Simulation summary

Calculations on LiCo2O4 (space group Imma) with r2SCAN+U yield a calculated least direct gap of 0.51 eV. With r2SCAN+D4, we obtain for As2O3 (space group Fdd2) a formation energy of -1.26 eV/atom. Experiment gives As2O3 (phase not stated) a formation enthalpy of -654.82 kJ/mol (298 K). With r2SCAN+U, we obtain for MnMo5O12 (space group #2) a net magnetic moment of 0.72 μB/atom. Calculations on Be3P2 (space group P42/nmc) with diffusion Monte Carlo on cohesion (with LDA's fixed nodes, against r2SCAN) yield a correction by diffusion Monte Carlo to the cohesive energy of -0.28 eV per atom. Calculations on CsAgCl2 (space group #122) with DD-r2SCANH with spin-orbit coupling yield an excess of the least direct gap over the band gap by DD-r2SCANH of 0.00 eV. With PBEsol, from the elastic constants, we obtain for NaPd2O4 (space group #6) a longitudinal sound speed of a polycrystal of 4.49 km/s, a shear sound speed of a polycrystal of 2.47 km/s and a Debye temperature from the elastic constants of 313 K. With r2SCAN+D3, we obtain for LaSb3F12 (space group Cm) a net magnetic moment of 0.00 μB/atom. Calculations on Ag2PdO2 (space group #65) with HSE yield a volume of 20.8 Å³/atom. Experimentally, Ag2PdO2 (Immm) has a volume of 13.56 Å³/atom (diffraction). With r²SCAN, we obtain for UTc2Si2 (space group I4/mmm) a shear modulus of 46 GPa and a Young's modulus of 126 GPa. With r²SCAN, we obtain for ordered Cs0.5Na0.5Sn (space group #14) a formation energy of -0.36 eV/atom. Calculations on LaLu4S5 (space group #139) (non-spin-polarized) with r²SCAN yield a density of 8.04 g/cm³, a cohesive energy of 5.68 eV/atom and a states at Fermi level of 0.45 per eV per atom. Calculations on KSrAu2Si2 (space group #187) with r²SCAN yield a formation energy of -0.42 eV/atom.